Computed values

At the r²SCAN+U level, MgGe2VO6 [R-3] shows a bulk modulus of 195 GPa. According to r²SCAN+rVV10, PbCrO4 (lead(II) chromate) [P21/c, no. 14] has a bulk modulus of 58 GPa. Experiment gives it a bulk modulus of 57 GPa (powder, 295 K, X-ray diffraction in a diamond cell). At the r²SCAN+U level, KCuCl3 (potassium trichloridocuprate(II)) [Cmcm, no. 63] shows a bulk modulus of 25 GPa. According to DFT-r2SCAN, MnAg2Au2 [C2/m, no. 12] has a bulk modulus of 119 GPa. According to r²SCAN+U, BaLaCoRuO6 [P-1, no. 2] has a bulk modulus of 128 GPa. At the r²SCAN+rVV10 level, Mg4TeSe3 [R3m, no. 160] shows a bulk modulus of 47 GPa. According to r²SCAN+U, Nd4Cu5O11 [C2/m, no. 12] has a bulk modulus of 153 GPa. At the DFT-r2SCAN level, trirutile-type magnesium bismuthate shows a bulk modulus of 142 GPa. At the r²SCAN+rVV10 level, TlFeO3 [P63/mmc, no. 194] shows a bulk modulus of 174 GPa. According to r²SCAN+U, FeCrO3 [R3c, no. 161] has a bulk modulus of 224 GPa. According to DFT-r2SCAN, Os3CuAl6 [P4/mmm, no. 123] has a bulk modulus of 198 GPa. According to DFT-r2SCAN, Sr2ON2 [I41/amd, no. 141] has a bulk modulus of 74 GPa. At the DFT-r2SCAN level, Ti15FeC15N [R-3m, no. 166] shows a bulk modulus of 259 GPa. At the DFT-r2SCAN level, orthorhombic caesium tin bromide [Pnma, no. 62] shows a bulk modulus of 21 GPa. At the DFT-r2SCAN level, Ca5Bi6NiO12Cl6 [Pm] shows a bulk modulus of 38 GPa. According to DFT-r2SCAN, Sr3LaTa3Nb6Te3O36 [P-3m1, no. 164] has a bulk modulus of 95 GPa.